Computed values

## Tl3BO3 (thallium(I) orthoborate) (P63/m, No. 176)
DFT (PBEsol) results
remark: without LO-TO splitting
highest phonon wavenumber at q = 0 (without LO–TO splitting): 1200 cm⁻¹

## NbAuAl2 (P4/mmm, No. 123)
optB88-vdW results
remark: without LO-TO splitting
highest phonon wavenumber at q = 0 (without LO–TO splitting): 309 cm⁻¹

## BeHgS2 (Cm, No. 8), +1.5% biaxial strain in the (001) plane, other dimensions held
r2SCAN meta-GGA results
remark: without LO-TO splitting
highest phonon wavenumber at q = 0 (without LO–TO splitting): 529 cm⁻¹

## MoCuZn (P4mm, No. 99)
HSE06 hybrid DFT results
remark: without LO-TO splitting
highest phonon wavenumber at q = 0 (without LO–TO splitting): 244 cm⁻¹

## SrMgCu2Zn2 (P-3m1, No. 164)
DFT (PBEsol) results
remark: without LO-TO splitting
highest phonon wavenumber at q = 0 (without LO–TO splitting): 256 cm⁻¹

## AgI (silver(I) iodide) (Cmme, No. 67)
HSE06+D3(BJ) results
remark: without LO-TO splitting
highest phonon wavenumber at q = 0 (without LO–TO splitting): 215 cm⁻¹
expt.: AgI (P63mc): highest zone-centre phonon 112 cm⁻¹ (nanostructure, Raman scattering)

## ZrNiCu4 (F-43m, No. 216)
r2SCAN meta-GGA results
remark: without LO-TO splitting
highest phonon wavenumber at q = 0 (without LO–TO splitting): 368 cm⁻¹

## PdNiIn (P4/nmm)
SevenNet-l3i5 (machine-learned potential) results
remark: without LO-TO splitting
highest phonon wavenumber at q = 0 (without LO–TO splitting): 195 cm⁻¹

## AlB4N5 (I-4m2, No. 119)
r2SCAN meta-GGA results
remark: without LO-TO splitting
highest phonon wavenumber at q = 0 (without LO–TO splitting): 1213 cm⁻¹

## TaB2 (tantalum diboride) (P63/mmc, No. 194)
HSE06 hybrid DFT results
remark: without LO-TO splitting
highest phonon wavenumber at q = 0 (without LO–TO splitting): 907 cm⁻¹

## 3R-tungsten disulphide (R3m, No. 160), -0.5% uniaxial strain along [11-20]
rev-vdW-DF2 results
remark: without LO-TO splitting
highest phonon wavenumber at q = 0 (without LO–TO splitting): 426 cm⁻¹
expt.: unstrained WS2 (P63/mmc): highest zone-centre phonon 438.3 cm⁻¹ (powder, 300 K, infrared reflectance)

## Ag2CuZn (P4mm, No. 99)
HSE06 hybrid DFT results
remark: without LO-TO splitting
highest phonon wavenumber at q = 0 (without LO–TO splitting): 182 cm⁻¹

## CsRbTe (P4/nmm), -3% biaxial strain in the (001) plane
r2SCAN meta-GGA results
remark: without LO-TO splitting
highest phonon wavenumber at q = 0 (without LO–TO splitting): 87 cm⁻¹

## CaAuAg (Imm2, No. 44)
DFT-LDA results
remark: without LO-TO splitting
highest phonon wavenumber at q = 0 (without LO–TO splitting): 218 cm⁻¹

## AgCuAl2Te4 (I-42m, No. 121)
r2SCAN meta-GGA results
remark: without LO-TO splitting
highest phonon wavenumber at q = 0 (without LO–TO splitting): 339 cm⁻¹

## GaAl6BN8 (P-4m2, No. 115), -1% biaxial strain in the (001) plane
r2SCAN meta-GGA results
remark: without LO-TO splitting
highest phonon wavenumber at q = 0 (without LO–TO splitting): 850 cm⁻¹

## FeSi2 (iron disilicide) (P42/mnm, No. 136), on the lattice of FeGe2
SevenNet-0 (machine-learned potential) results
remark: without LO-TO splitting
highest phonon wavenumber at q = 0 (without LO–TO splitting): 413 cm⁻¹

## Cd2HgSe3 (Cc, No. 9), +1.5% biaxial strain in the (001) plane
MACE-MPA-0 (machine-learned potential) results
remark: without LO-TO splitting
highest phonon wavenumber at q = 0 (without LO–TO splitting): 160 cm⁻¹

## Cs2KRhH6 (Fm-3m, No. 225)
HSE06 hybrid DFT results
remark: without LO-TO splitting
highest phonon wavenumber at q = 0 (without LO–TO splitting): 1843 cm⁻¹

## CsKLi4AsP (Pmm2, No. 25)
PET-MAD-S 1.6+D3(BJ) (machine-learned potential) results
remark: without LO-TO splitting
highest phonon wavenumber at q = 0 (without LO–TO splitting): 480 cm⁻¹

## TaWS3Te (P3m1, No. 156), +3% uniaxial strain along [1-100]
r²SCAN+D3(BJ) results
remark: without LO-TO splitting
highest phonon wavenumber at q = 0 (without LO–TO splitting): 396 cm⁻¹

## HBr phase III (Cmc21), at 1.5 GPa
vdW-DF-cx results
remark: without LO-TO splitting
highest phonon wavenumber at q = 0 (without LO–TO splitting): 1796 cm⁻¹

## NaBe4As3 (R-3m, No. 166)
DFT (PBEsol) results
remark: without LO-TO splitting
highest phonon wavenumber at q = 0 (without LO–TO splitting): 618 cm⁻¹

## InAl4P3As2 (I-4m2, No. 119)
HSE06 hybrid DFT results
remark: without LO-TO splitting
highest phonon wavenumber at q = 0 (without LO–TO splitting): 455 cm⁻¹